Simulation summary

tetragonal Mn2CoGe in P4/mmm
functional: DFT-r2SCAN
volume: 13.3 Å³ per atom

Hf2Pd2Au2InAl in P-4m2
functional: DFT-r2SCAN
volume: 17.6 Å³ per atom

orthorhombic Ba3Sr2Ca in Cmmm
functional: DFT-r2SCAN
volume: 58.4 Å³ per atom

orthorhombic Pt2CdGe in Pmmn
functional: DFT-r2SCAN
volume: 18.4 Å³ per atom

tetragonal Ti8Zn in I4/mmm
functional: DFT-r2SCAN
volume: 17.0 Å³ per atom

LaAg2GaGe in P4/nmm
functional: DFT-r2SCAN
volume: 21.1 Å³ per atom

rhombohedral CsZn2(BO3)F2 in R32
functional: DFT-r2SCAN
volume: 17.6 Å³ per atom

Cs2LiAcCl6 in Fm-3m
functional: r2SCAN+rVV10
volume: 31.2 Å³ per atom

tetragonal SrAu2Si2 in I4/mmm
functional: DFT-r2SCAN
volume: 20.6 Å³ per atom
measured: volume = 19.36 Å³/atom (diffraction)

Ti6MoRh5 in Cmmm
functional: DFT-r2SCAN
volume: 14.8 Å³ per atom

tetragonal LaIn(AsO4)2 in I-4
functional: DFT-r2SCAN
volume: 12.1 Å³ per atom

V12PdSn3 in Pmmm
functional: DFT-r2SCAN
volume: 15.2 Å³ per atom

orthorhombic La2Pd6Si in Immm
functional: DFT-r2SCAN
volume: 18.8 Å³ per atom

cubic Sr2InSn in Fm-3m
functional: DFT-r2SCAN
volume: 33.2 Å³ per atom

tetragonal Zr2NbAg in P4/mmm
functional: DFT-r2SCAN
volume: 20.3 Å³ per atom

tetragonal Sr2Y2Sn2S in I4/mmm
functional: DFT-r2SCAN
volume: 32.7 Å³ per atom